Within PBEsol, AgHfSc (P21/m, monoclinic) is found to have a density of states within about 0.4 eV of the Fermi level of 0.869 states/eV per atom.

ordered Ga0.4Al0.6N (R3m, rhombohedral) was studied in HSE12+SOC, where its computed smallest direct gap equals 4.606 eV. In the lab, Ga0.4Al0.6N (alloy, wurtzite, P63mc) shows a band gap of 4.72 eV (film, 295 K, optical transmission).

Within rVV10, TiTe2 (P63mc) (+1.5% biaxial strain in the (0001) plane) is found to have a density of states within about 0.2 eV of the Fermi level of 0.544 states/eV per atom, an energy relative to the unstrained cell of 3.264 meV/atom and a mean in-plane stress, positive in tension of 1.114 GPa.

AgBa2O6Sb (I4/m, tetragonal) was studied in r²SCAN+rVV10, where its computed smallest direct gap equals 1.252 eV.